DFT results

formula & space group & case & experiment & method & remark & result \\
\hline
As2 Ga4 N1 Sb1 & I$\bar{4}$2m & at a pressure of 0.5 GPa & - & GGA-PBEsol & - & volume 20.1 Å³/atom \\
Cu4 In1 Mn1 & F$\bar{4}$3m & +3% [110] uniaxial strain & unstrained Cu4 In1 Mn1 (P63mc): ordered moment = 4.5 μB (for Mn, at 22 K, by neutron diffraction) & HSE & - & D(E) averaged from about 0.2 eV below to about 0.2 eV above E$_{F}$ 0.305 states/eV per atom; degree of spin polarisation around E$_{F}$ 15.11 %; largest atomic spin magnetic moment 4.579 μB; energy relative to the unstrained structure 5.213 meV/atom; applied uniaxial stress (σ > 0 for tension) 3.466 GPa \\
LiTiNO & Pmmn & - & - & AM05 & - & volume 9.0 Å³/atom \\
Ag1 Ga6 Pt1 & P$\bar{6}$m2 & - & - & GGA-PBEsol & - & formation energy from the elements -0.04 eV atom⁻¹ \\
Bi4 S3 Sb2 & P$\bar{3}$m1 & - & - & r2SCAN+D3(BJ) & - & a 4.229 angstrom; unit cell dimension c 16.48 angstrom; ρ$_{calc}$ 7.650 g/cm3; average nearest-neighbour interatomic distance 2.900 angstrom \\
Ga1 Pt2 Sb1 Zr2 & I$\bar{4}$2d & - & - & GGA-PBEsol & doubtful & total (electronic + ionic) dielectric constant 21.6 \\
RbNaSn2Cl6 & R3 & - & - & rSCAN & doubtful: it includes the strain energy of another functional's geometry & formation energy from the elements -1.52 eV atom⁻¹ \\
Nb3Mo3Ge2Si & P-62m & - & - & r²SCAN & - & D(E) averaged from about 0.2 eV below to about 0.2 eV above E$_{F}$ 0.361 states/eV per atom \\
Al4 As1 In1 N4 & R3m & - & - & GGA-PBEsol & - & B$_{0}$ 135 GPa \\
Hf2 O6 Ti1 & C2/m & - & - & r²SCAN & - & electron effective mass 1.86 m0 \\
Mo1 Ni6 Ru3 W2 & C2/m & - & - & HSE & - & D(E) averaged from about 0.4 eV below to about 0.4 eV above E$_{F}$ 0.503 states/eV per atom; energy relative to the composition-weighted average of WRuNi$_{2}$ and MoRuNi$_{2}$ in their P4/mmm forms -1.496 meV/atom \\
In1 Rb1 S4 Y2 & P$\bar{6}$m2 & biaxially strained by +2% in the (11$\bar{2}$0) plane, cell otherwise fixed & - & DD-RSH-CAM & - & calculated energy band gap 2.78 eV \\
As1 Ga4 P2 Sb1 & P$\bar{4}$m2 & - & - & r²SCAN & - & electron effective mass 0.09 m0 \\
Cu2 Ga2 O3 S1 & Cm & - & - & SevenNet-0 (machine-learned potential) & - & volume 12.4 Å³/atom \\
N3 Nb2 Ti2 & I4/mmm & - & - & r²SCAN & - & electron-phonon resistivity at 300 K 33.7 μΩ-cm \\
V2 W1 & I4/mmm & - & - & r²SCAN & without LO-TO splitting & ω$_{max}$(Γ) 281 1/cm \\
Cd1 Cu2 Se2 Sn1 Te2 & Fmm2 & - & - & r²SCAN & - & D(E) averaged from about 0.2 eV below to about 0.2 eV above E$_{F}$ 0.041 states/eV per atom \\
S8 Ta1 V2 W1 & Pmm2 & (010) biaxial strain, ε = +0.8% & - & rVV10 & - & D(E) averaged from about 0.4 eV below to about 0.4 eV above E$_{F}$ 0.469 states/eV per atom; degree of spin polarisation around E$_{F}$ -11.48 %; largest atomic spin magnetic moment 1.077 μB; energy relative to the unstrained structure 1.677 meV/atom; mean in-plane stress (negative in compression) 1.779 GPa \\
B2 WMo & Pm$\bar{3}$m & - & - & AM05 & - & formation energy from the elements -0.01 eV atom⁻¹ \\
InGa3As2Bi2 & Amm2 & - & - & PET-MAD-S 1.6 (machine-learned potential) & - & formation energy from the elements -0.16 eV atom⁻¹ \\
As3 B3 Ga1 Sb1 & P3m1 & - & - & HSE & - & minimum optical phonon frequency ω$_{min}$ at the Γ point (imaginary modes negative) 66.40 1/cm \\
Ag2 Cd1 Mg1 & Fm$\bar{3}$m & - & volume = 18.29 Å³/atom (diffraction) & PET-MAD-S 1.6 (machine-learned potential) & - & volume 18.3 Å³/atom \\
GaIn4As3P2 & R3m & - & - & PET-OMat-S (machine-learned potential) & - & volume 27.2 Å³/atom \\
Ag1 K1 O1 & P4/nmm & - & - & r²SCAN & - & minimum optical phonon frequency ω$_{min}$ at the Γ point (imaginary modes negative) -110.2 1/cm \\